Simulation summary

monoclinic Ga₃B₄As₇ [Cm], neutral antisite gallium on the boron sublattice (site 3 of 4), 42-site supercell, all Δμ = 0 relative to the elemental phases by SevenNet-l3i5 (machine-learned potential) → ΔEf -0.48 eV
monoclinic Hg₂Al₃InTe₈ [C2] by PBEsol → calculated bandgap 0.89 eV
rhombohedral SnCdSSe [R3m], 2D form, 4-layer stack by rev-vdW-DF2 (remark: doubtful) → vacuum work function 4.42 eV
monoclinic Sc₄InAlN₆ [Cm], neutral scandium vacancy (site 3 of 4), supercell size: 36 atoms by PBE (remark: doubtful) → net spin magnetisation per cell 0.433 Bohr magnetons, maximum site-projected spin moment 0.053 Bohr magnetons
trigonal Ga₂AlAs₂Sb [P3m1], (112̄0) slab, film 6.3 angstroms in thickness by HSE06 → conduction band minimum below the vacuum level 4.55 eV
monoclinic AlGa₃PAs₂Sb [Cm] by PBE → K0 60 GPa
MoReS2Te2 [Imm2], (110) surface, 5.0 Å film by PBEsol → vacuum work function 4.77 eV
TiGeSb, slab model of the (100) surface, ca. 7 Å thick, outermost antimony exchanged for bismuth by PBE → density of states within about 0.2 eV of the Fermi energy 0.786 states/eV per atom
monoclinic TaNbO₅ [P2/m] by PBEsol → avg. distance from Ta to its 5 NNs 1.919 Å
GeCrTe3 [R-3], sheet, 2 layers by PBEsol → maximum site-projected spin moment 3.087 Bohr magnetons
RhAsI [P3m1], sheet, 1 layer by PBEsol → density of states within about 0.2 eV of the Fermi energy 0.723 states/eV per atom
NaBi [P4/mmm], neutral Bi vacancy, 32-atom cell, Bi-rich by PET-OMat-S (machine-learned potential) → ΔEf 0.60 eV
rhombohedral GeSb₂SeTe₃ [R3m] by r²SCAN+rVV10 → mh* (harmonic average over directions) 0.089 m_0
tetragonal LiCoPO₄ [I4̄], (100) slab, film 9.5 angstroms in thickness by WC (remark: doubtful: it includes the strain energy of another functional's geometry) → E_surf 0.78 J m-2
anhydrite (CaSO₄) [Cmcm] by PBEsol → cell length a 6.994 Å, unit-cell edge length b 6.183 Å, lattice parameter c 7.003 Å; vs measured: a = 6.996 Å (295 K, Guinier X-ray powder diffraction, on the paper's own axes)
NaCl-type ScS by LDA → density of states within about 0.2 eV of the Fermi energy 0.543 states/eV per atom, ⟨vF⟩ 7.106 10⁵ m/s
tetragonal Si₂CGe [P4̄m2], (100) slab, film 15.6 angstroms in thickness by PBEsol → avg. NN distance rNN 2.063 Å, film thickness t from the outermost nuclear positions 15.59 Å, separation of the closest pair of atoms 1.832 Å
hexagonal TaC [P6₃mc], neutral tantalum vacancy (site 2 of 2), supercell size: 32 atoms by PBE → density of states within about 0.4 eV of the Fermi energy 0.383 states/eV per atom
In5GaTe2Se4 [Cm], sheet, 1 layer by PBE+D3(BJ) → cleavage energy 0.31 J m-2
tetragonal RbKTc₂O₈ [I4̄] by SevenNet-l3i5 (machine-learned potential) → average volume per atom 19.3 Å³/atom
tetragonal SrPtGe₃ [I4mm], (100) slab, film 9.0 angstroms in thickness by LDA → density of states within about 0.2 eV of the Fermi energy 0.369 states/eV per atom
cubic Zn₂La [Fd3̄m] by r²SCAN+rVV10 → density of states within about 0.4 eV of the Fermi energy 0.500 states/eV per atom
LiAg2Cd [Fm-3m], (110) surface, 9.4 Å film by PBE (remark: doubtful) → density of states within about 0.2 eV of the Fermi energy 0.410 states/eV per atom
orthorhombic SnGeO₄ [Cmmm], (100) slab, film 13.1 angstroms in thickness by PBE0@PBE → calculated bandgap 2.88 eV